Simulation summary

GaBAsSb (R3m, No. 160)
functional: PBE
N(E) within ~0.2 eV of EF: 0.380 states/eV per atom
Fermi-surface average of vF: 8.393 10⁵ m/s

AuSbSn2 (P-3m1, No. 164)
functional: PBEsol
N(E) within ~0.2 eV of EF: 0.458 states/eV per atom

Mg2AgCd (Fm-3m, No. 225), -1% strain applied along the [111] axis
functional: LDA
N(E) within ~0.2 eV of EF: 0.260 states/eV per atom
Fermi-surface average of vF: 12.97 10⁵ m/s
energy relative to the unstrained structure: 0.896 meV/atom
σ (uniaxial, tension positive): -1.586 GPa

ordered Si0.5Ge0.5 (I-4m2, No. 119)
functional: vdW-DF-cx
N(E) within ~0.2 eV of EF: 0.358 states/eV per atom

barium iron niobate (P4/mmm, No. 123), -3% (001) biaxial strain
functional: LDA+U
remark: not the ground state
N(E) within ~0.2 eV of EF: 0.070 states/eV per atom
degree of spin polarisation around EF: -11.75 %
largest single-site spin moment (m_max): 4.187 μB

Li3In (Fm-3m), -3% uniaxial strain along [110]
functional: revPBE
N(E) within ~0.2 eV of EF: 0.397 states/eV per atom
Fermi-surface average of vF: 8.453 10⁵ m/s

NbBiBr (P3m1, No. 156)
functional: LDA
N(E) within ~0.2 eV of EF: 0.650 states/eV per atom
Fermi-surface average of vF: 3.845 10⁵ m/s

HfAgSn (P-62m, No. 189)
functional: rSCAN
N(E) within ~0.2 eV of EF: 0.757 states/eV per atom

MnFePtNi5 (Immm, No. 71), +2% strain applied along the [001] axis
functional: r²SCAN
N(E) within ~0.2 eV of EF: 0.461 states/eV per atom
degree of spin polarisation around EF: -35.96 %
largest single-site spin moment (m_max): 3.586 μB

stannite-type copper manganese tin selenide, lattice parameters set to Cu2HgSnSe4 values
functional: LDA
N(E) within ~0.2 eV of EF: 0.219 states/eV per atom
degree of spin polarisation around EF: 9.69 %
largest single-site spin moment (m_max): 4.351 μB

CdMg2CuO4 (Pmm2, No. 25), pressure: 6 GPa
functional: PBE+D3(BJ)
N(E) within ~0.2 eV of EF: 0.233 states/eV per atom

niobium phosphide (Pnma, No. 62), +2.4% (100) biaxial strain
functional: PBEsol
N(E) within ~0.2 eV of EF: 0.405 states/eV per atom
energy relative to the unstrained structure: 15.73 meV/atom
average of the two in-plane principal stresses (tension taken as positive): 6.840 GPa

Re2B (I4/mcm)
functional: PBEsol
N(E) within ~0.2 eV of EF: 0.417 states/eV per atom

Ni2NH (P-4m2, No. 115), pressure: 16 GPa
functional: PBEsol
remark: doubtful
N(E) within ~0.2 eV of EF: 0.206 states/eV per atom

GaBNSb (P3m1, No. 156)
functional: PBEsol
N(E) within ~0.2 eV of EF: 0.139 states/eV per atom

orthorhombic NiGe (Pnma), -0.8% uniaxial strain along [100]
functional: PBEsol
N(E) within ~0.2 eV of EF: 0.280 states/eV per atom

Ca2Bi2Te5 (P-3m1, No. 164)
functional: r2SCAN+rVV10
N(E) within ~0.2 eV of EF: 0.646 states/eV per atom

ordered Ga0.5In0.5ZrN2 (Cmmm, No. 65)
functional: WC
N(E) within ~0.2 eV of EF: 0.256 states/eV per atom

SrSnNb2O6 (P4/mmm, No. 123)
functional: RPBE
N(E) within ~0.2 eV of EF: 0.303 states/eV per atom

AlSb (Pmmn), -1.6% biaxial strain in the (100) plane
functional: PBEsol
N(E) within ~0.2 eV of EF: 0.462 states/eV per atom
Fermi-surface average of vF: 7.214 10⁵ m/s
energy relative to the unstrained structure: 3.555 meV/atom
average of the two in-plane principal stresses (tension taken as positive): -1.585 GPa

Zr3Sn (Fm-3m)
functional: r²SCAN
N(E) within ~0.2 eV of EF: 1.505 states/eV per atom
Fermi-surface average of vF: 2.278 10⁵ m/s

SrTl (Pm-3m, No. 221), lattice parameters set to SrHg values
functional: r2SCAN+D3(BJ)
N(E) within ~0.2 eV of EF: 0.485 states/eV per atom
Fermi-surface average of vF: 8.894 10⁵ m/s

L12 Pd3Fe
functional: PBE
N(E) within ~0.2 eV of EF: 0.872 states/eV per atom
Fermi-surface average of vF: 3.016 10⁵ m/s
degree of spin polarisation around EF: -48.23 %
isotropic shear modulus μ (Hill approximation): 67.20 GPa
VRH Young's modulus: 178.1 GPa
c11: 225.9 GPa
expt.: C11 206 GPa (L12 ordered (Cu3Au type), 80 K)

SnCdSTe (Pmn2_1, No. 31)
functional: LDA
N(E) within ~0.2 eV of EF: 0.077 states/eV per atom

TaWP2Cl2 (P-6m2, No. 187)
functional: PBE+D3(BJ)
remark: doubtful: the k-mesh, or the interpolation on it, may be too coarse
N(E) within ~0.2 eV of EF: 0.526 states/eV per atom

actinium dihydride (Fm-3m, No. 225)
functional: LDA+SOC
N(E) within ~0.2 eV of EF: 0.301 states/eV per atom
Fermi-surface average of vF: 5.649 10⁵ m/s

Nb2CSi (R-3m), at 5 GPa
functional: PBE
N(E) within ~0.2 eV of EF: 0.669 states/eV per atom
Fermi-surface average of vF: 4.709 10⁵ m/s

CaIn2Si2 (P4mm, No. 99), (001)-plane biaxial strain: +2%, cell clamped out of plane
functional: AM05
N(E) within ~0.2 eV of EF: 0.199 states/eV per atom
energy relative to the unstrained structure: 7.264 meV/atom
average of the two in-plane principal stresses (tension taken as positive): 1.985 GPa

platinum silicide (Pmmn, No. 59)
functional: PBEsol
N(E) within ~0.2 eV of EF: 0.126 states/eV per atom

Ni2Cu5 (C2/m, No. 12), +3.6% (001) biaxial strain
functional: LDA
N(E) within ~0.2 eV of EF: 0.535 states/eV per atom

WVGeSi3 (Cm, No. 8)
functional: r²SCAN
N(E) within ~0.2 eV of EF: 0.313 states/eV per atom

InTlBi2 (P3m1, No. 156), pressure: 1.5 GPa
functional: RPBE
N(E) within ~0.2 eV of EF: 0.069 states/eV per atom